compound, space group, case, theory, remark, highest optical phonon frequency at Γ [cm⁻¹], experiment
Ga3La2Sr, "P4/mmm, no. 123", -, HSE06, without LO-TO splitting, 135, -
InSc2Mg, "Cmcm, no. 63", -, PET-OMAD-S (machine-learned potential), without LO-TO splitting, 275, -
RbCsSbF5, "Amm2, no. 38", -, r2SCAN, without LO-TO splitting, 538, -
GaIn2TeSe2, "P3m1, no. 156", +0.8% strain applied along the [11-20] axis, rVV10, without LO-TO splitting, 238, -
Ga2S2Se, Cc, -1% biaxial strain in the (001) plane, Hartree-Fock, without LO-TO splitting, 430, -
CuSi2, P4/mmm, -, r2SCAN, without LO-TO splitting, 260, -
Cs4H4TeSSe2, Cm, -, r2SCAN, without LO-TO splitting, 2652, -
SnS2, R-3m, on the lattice of ZrS2, rVV10, without LO-TO splitting, 322, "unstrained SnS2 (P-3m1): highest zone-centre phonon 339 cm⁻¹ (single crystal, room-temperature far-infrared reflectivity)"
GaIn5Se3S3, "P3m1, no. 156", "ε_biax = +2.25% in the (0001) plane, all other strains zero", rVV10, without LO-TO splitting, 252, -
Ga2AlSbO7, "Cm, no. 8", -, r2SCAN, without LO-TO splitting, 944, -
FeInB2O6, "R-3, no. 148", +2% strain applied along the [11-20] axis, r2SCAN, not the ground state; without LO-TO splitting, 1223, -
In4CuNi, "P4/mmm, no. 123", 3 GPa, PBEsol, without LO-TO splitting, 210, -